Calculated properties

Crystal	Symmetry	System	Theory	Remark	Result	expt.
amorphous InGaZnO4 of low density (5.53 g/cm³)	-	17 non-hydroxyl O atoms (those within 4 Å of the defect) at an O vacancy holding two H (charge +2; as one H on metal and a hydroxyl; the missing O was bonded to 1 Ga and 2 Zn; nearest metals Ga at 2.1 Å, Zn at 2.2 Å, Zn at 2.5 Å, Zn at 3.3 Å and Ga at 3.9 Å)	r²SCAN	not checked against measurements; a learned potential made the glass; without the cell's charged background, about 0.2 eV higher per unit of positive charge	mean initial-state O 1s binding-energy shift (relative to the same atoms without the defect) 0.25 eV	-
α-TeO2	-	Te-site Na (NaTe)	DD-RSH-CAM	-	highest stable charge 1 e; lowest stable charge -3 e	-
NH2- and H-covered AlN(10-10), each outermost Al bearing one NH2 and each outermost N one H	-	reaction N-H* + N-AlCl2* → (N)2AlCl* + HCl (later ligand exchange; following N-H* + AlCl3 → N-AlCl2* + HCl; the grafted Al is bonded to one N and two NH2 of the surface), surface supercell of 0.93 nm²	rev-vdW-DF2//r2SCAN+rVV10	r2SCAN+rVV10 missed its lab check on barriers; may be largely strain; other bonds change too; the saddle may be that of another motion	activation barrier 1.78 eV; reverse barrier (from the adsorbed products) 0.36 eV; overall barrier (largest rise from any state to a later one, desorption included) 2.89 eV	-
hydroxylated α-cristobalite SiO2(101) with 4.9 single silanols per nm²	-	reaction O-InMe2* + O3 → O-InMe(CH2-OOOH)* (oxidant's insertion; following O-H* + InMe3 → O-InMe2* + CH4; the grafted In is bonded to one O and one OH of the surface), surface supercell of 1.63 nm²	RPBE//r2SCAN+rVV10	not checked against measurements; an electron probably moves on adsorption; the surface has already gained unpaired spins	adsorption energy before reaction (negative if bound) 0.20 eV	-
amorphous indium gallium zinc oxide with an atomic ratio of In:Ga:Zn = 2:2:1	-	Ga atom (bonded to 6 O at 1.90 to 2.13 Å), pristine, quenched model 8	LAK on r2SCAN geometries	such values missed their lab check; a learned potential made the glass	quadrupole coupling C_Q of ⁷¹Ga -15.7 MHz	-
an adlayer of CHC on Cu(111)	-	0.9 nm² cell	RPBE//rev-vdW-DF2	-	mean formation energy per adsorbate (13.3 per nm², against CH4(g) and H2(g)) 5.74 eV	-
amorphous indium gallium zinc oxide with an atomic ratio of In:Ga:Zn = 4:2:3	-	O atom (bonded to 4 In at 2.10 to 2.46 Å), pristine, quenched model 2	r2SCAN with semicore states	such values missed their lab check; a learned potential made the glass	quadrupole coupling C_Q of ¹⁷O 3.28 MHz	-
LaMgRh	Pnma, orthorhombic	cell setting with b < a < c	r²SCAN	-	lattice constant a 7.654 Å; lattice constant b 4.179 Å; lattice constant c 16.941 Å	a = 7.601, b = 4.199, c = 17.026 Å (diffraction, on the paper's own axes)
TiN(111), with a full layer of O in the places of the next N, and H on one O in three, carrying the product of O-H* + RuO4 → O* and (RuO4·H)*	-	H2 adsorbed, supercell area of 0.93 nm²	r2SCAN+rVV10	not checked against measurements; a structure isn't fully relaxed; includes a rearrangement of the surface; the adsorbed molecule has a nearly broken bond; the reference surface relaxed to a lower form	molecular adsorption energy (negative if bound) -1.09 eV	-
amorphous indium gallium zinc oxide with an atomic ratio of In:Ga:Zn = 2:1:1	-	Ga atom (bonded to 4 O at 1.83 to 1.87 Å), pristine, quenched model 2	HSE06 on r2SCAN geometries	such values missed their lab check; a learned potential made the glass	quadrupole coupling C_Q of ⁷¹Ga -12.0 MHz	-
molybdenum interstitial in amorphous SiO2	-	q = 0, ensemble mean over amorphous models, lowest-energy site in each	PBEsol on r2SCAN geometries	not checked against measurements; a learned potential made the glass	solution energy (against bulk Mo) 5.43 eV; solution energy (against a free Mo atom) -1.68 eV	-
vacancy of B beside a vacancy of N in free-standing monolayer h-BN	-	-	HSE06	such values missed their lab check	transition level above valence band (+1/0) -0.24 eV; transition level relative to the vacuum level (+1/0) -6.81 eV; transition level above valence band (0/-1) 3.05 eV; transition level relative to the vacuum level (0/-1) -3.52 eV	-
O vacancy in a sandwich of monoclinic HfO2(010) between TiN(001) electrodes	-	at interface 2, 2.2 Å away from the last atomic plane of the electrode, bonded to 4×Hf and 1×Ti, 9.4×10¹³ cm⁻²	r²SCAN	one site in one model	number of Bader electrons that the electrode gains from the defect 0.18; shortest distance across the vacancy, Hf-Hf 3.14 Å	-
an O vacancy in amorphous In-Ga-Zn oxide (In:Ga:Zn = 1:3:2)	-	168-atom sample no. 2, Fermi level at the conduction band minimum, against ½O2	DD-PBE0	a learned potential made the glass; not checked against measurements	formation energy at the most stable site (charge 0) 2.73 eV	-
CoSi2(111) terminating in a Si-Co-Si sandwich layer, without adsorbates	-	reaction BuSH → C4H8* + HS* + H* (in which further bonds part too; BuSH = butanethiol), in-plane cell area 1.10 nm², pressure of the gas 10 Pa	transition-state theory on r2SCAN+rVV10	this method missed its lab check on sticking probabilities; a by-product's leaving isn't counted; a structure isn't fully relaxed; other bonds change too; the product can fall back, so it assumes a further step that takes 1 s; with estimated vibrations	log10 of the net rate per site in s⁻¹, ignoring competing reactions (150 °C) 1.4; log10 of the net rate per site in s⁻¹, ignoring competing reactions (250 °C) -0.4; log10 of the net rate per site in s⁻¹, ignoring competing reactions (350 °C) -2.6; log10 of the net rate per site in s⁻¹, ignoring competing reactions (450 °C) -4.2	-
reaction Mo(N(CH3)2)4* + H* → Mo(N(CH3)2)3* + HN(CH3)2* on Si-terminated tetragonal MoSi2(112)	-	-	rev-vdW-DF2	this method missed its lab check; the path may rise further; only an estimate, as no saddle converged	activation barrier from the separately adsorbed reactants 0.73 eV	-
bare Au(111)	-	ordered monolayer of the thiol C4H10S (R-SH → RS* + ½ H2, R = butyl), 3.92 molecules per nm², 2 per cell	optB88-vdW on rev-vdW-DF2 geometries	this kind of calculation missed its lab check; without the metal adatoms that real thiolates bind; such changes were mostly too negative; noisy by about 0.05 eV; without the herringbone reconstruction	change in work function on coating -1.27 eV	-
EI fragmentation WF2(NH2) + e⁻ → [NH2]⁺ + WF2 + 2e⁻ (gas phase)	-	-	CCSD(T)//ωB97X-D3(BJ)	not checked against measurements; a ground state's spin is unsure	thermochemical threshold energy at 0 K 14.92 eV	-
bare W(110) surface	-	reaction C6H9* + H2 → hexyne + H* at a full inhibitor layer of 3-hexyne (bound by hexyne → C6H9* + ½ H2; 3.4 per nm²), supercell area of 1.48 nm²	optB88-vdW//r2SCAN+rVV10	r2SCAN+rVV10 missed its lab check on layers' densities and losses; a barrierless path may exist; a higher saddle may lie on the way; the saddle may be that of another motion	activation barrier (from the adsorbed state) 0.71 eV; transition-state energy (relative to the separated reactants) 0.47 eV	-
unsupported (111) nanosheet comprising 5 cationic layers of orthorhombic Pca21-HfO2	-	1×2 slab, polar c axis, 3 added F⁻ at the positive face and as many F on O sites at the negative face per 90 Å² cell	r2SCAN on r2SCAN+rVV10 geometries	not checked against measurements; includes the effect of the field from its faces' net charge	excess energy per surface area (mean of both faces, relative to the crystal and free HF and H2O at 0 K) 0.709 J/m²; energy relative to the bulk monoclinic (P21/c) phase and free HF and H2O at 0 K 260.3 meV per cation; energy change from the bare film (per pair of charges put on the faces, taking up HF and giving off H2O, negative if favorable) -2.965 eV	-
cleavage of chlorine from surface-bound Al(CH3)Cl2, with Al(CH3)Cl and Cl both staying adsorbed, on Al3Ta(110) terminated by aluminum	-	-	harmonic transition-state theory on rev-vdW-DF2	this method missed its lab check on barriers	log10 of the forward rate constant in s⁻¹ (200 °C) 7.6; log10 of the forward rate constant in s⁻¹ (300 °C) 8.6; log10 of the forward rate constant in s⁻¹ (400 °C) 9.2; log10 of the backward rate constant in s⁻¹ (300 °C, per site at unit coverages) 12.1; log10 of the reaction probability per collision from the gas (300 °C) 0.0	-
monoclinic ZrO2	-	Zr-site Rh (RhZr), net magnetization 1 μB (q = -4), 0 μB (q = -5), metastable geometry for q = -5	HSE06	one charge is never the lowest (negative U); it has rearranged away from the named sites; a lower electronic state was found; the host also self-traps holes; such energies were too low in their lab check	vertical emission energy if radiative (hole capture at charge -5) 3.66 eV	-
solid Si4O4Cl8 (SMILES Cl[Si]1(Cl)O[Si](Cl)(Cl)O[Si](Cl)(Cl)O[Si](Cl)(Cl)O1)	-	crystalline molecular solid, P-1 symmetry, primitive-cell Z = 1	r2SCAN+rVV10//rev-vdW-DF2	the same calculation in rev-vdW-DF2 missed its lab check on differences between like compounds	static sublimation energy (no vibrations) 112.2 kJ/mol; sublimation enthalpy at 298 K 107.5 kJ/mol	-
formation of neutral H and a weakly bound [GeH(thf)]⁻ fragment cluster by DEA to GeH2(thf) in the gas phase	-	thf: tetrahydrofuran	B2GP-PLYP-D3(BJ)//ωB97X-D3(BJ)	not checked against measurements	thermochemical threshold energy at 0 K 2.28 eV	-
N,N'-dimethylacetamidinate (Me-amd) dissociation Al(Me-amd)(CH3)2* → Al(CH3)2* + Me-amd* on Al/Sc-terminated Al3Sc(111)	-	Me-amd: N,N'-dimethylacetamidinate	r2SCAN+rVV10//rev-vdW-DF2	this method puts whole depositions too far uphill	reaction energy (each species adsorbed separately) -0.31 eV	-
reaction 2 RuCl4(g) + 7 SiH4(g) → Ru2Si3(s) + 4 SiCl2(g) + 14 H2(g)	-	-	ωB97M-V with measured sublimation enthalpies and rev-vdW-DF2's formation energy of the solid	this method missed its lab check	reaction enthalpy at 298 K -10.05 eV	-
monolayer of MoS2, then modified (added O: 0.7 per nm²)	-	recoil ejection of SO from the surface, kick along the outward normal to the group SO as a whole, which has 3 S-Mo bonds to the surface and whose S lies 1.47 Å below the highest atom, 1.40 nm² cell at 0 K	HSE06 on r2SCAN geometries	not checked against measurements	frozen-atom removal energy (to take neutral SO far away with every atom frozen) 3.66 eV	-
Ag	Fm-3m, cubic	Mn_Ag at the ISF on the (111) plane	r²SCAN	this method missed its lab check	change in the fault energy per 1% of sites (estimated for a dilute random solution) 0.3 mJ/m²	-
ZrAu3	Pmmn	(101) top surface, current in that plane and perpendicular to [010], single crystal with fully diffuse surfaces, with the a axis shorter than b	r2SCAN + a Boltzmann size-effect model	not checked against measurements; its bulk resistivity comes from a calculation that missed its lab check	thin-film resistivity at 295 K (5 nm thick) 58.7 μΩ cm; thin-film resistivity at 295 K (10 nm thick) 47.6 μΩ cm; thin-film resistivity at 295 K (20 nm thick) 42.2 μΩ cm	-
bare Mo(110) surface	-	reaction Mo(cht)(CO)3 → Mo(cht)(CO)3* (between the inhibitors; Mo(cht)(CO)3 = tricarbonyl(cycloheptatriene)molybdenum) at a full inhibitor layer of bis(dimethylamino)dimethylsilane (bound by SiMe2(NMe2)2 → SiC6H17N2* + ½ H2; 2.0 per nm²), supercell area of 1.54 nm²	r2SCAN+rVV10	not checked against measurements; the inhibitors move aside, over an unknown barrier	reaction energy (from the separated reactants to the adsorbed products) -3.00 eV	-
Cu at the (10-13)[1-210] symmetric tilt grain boundary in hcp Ru	-	substitutional solute on the Ru site, 4.5 atoms nm⁻²	PBEsol + Landauer transport	the same calculation in r2SCAN missed its lab check on pure metals' clean boundaries; may not be converged	specific resistance added to the clean boundary's 0.172 fΩ m²; specific resistance 0.493 fΩ m²; mean electron reflection probability 46.3 %; Landauer conductance per area 0.9400 ×10¹⁵ S/m²	-
amorphous WO3 with 4.1 OH per nm² (a model of tungsten's native oxide)	-	reaction SiMe2(NMe2)2 → SiMe2(NMe2)* + NMe2* (SiMe2(NMe2)2 = bis(dimethylamino)dimethylsilane), 1.46 nm² cell, gas at 10 Pa	transition-state theory on optB88-vdW//r2SCAN+rVV10	r2SCAN+rVV10 missed its lab check on sticking probabilities; one patch of a glass that a learned potential made; the product can fall back, so it assumes a further step that takes 1 s; with estimated vibrations	log10 of the net rate per site in s⁻¹, ignoring competing reactions (150 °C) 2.7; log10 of the net rate per site in s⁻¹, ignoring competing reactions (250 °C) -0.8; log10 of the net rate per site in s⁻¹, ignoring competing reactions (350 °C) -3.3; log10 of the net rate per site in s⁻¹, ignoring competing reactions (450 °C) -5.2	-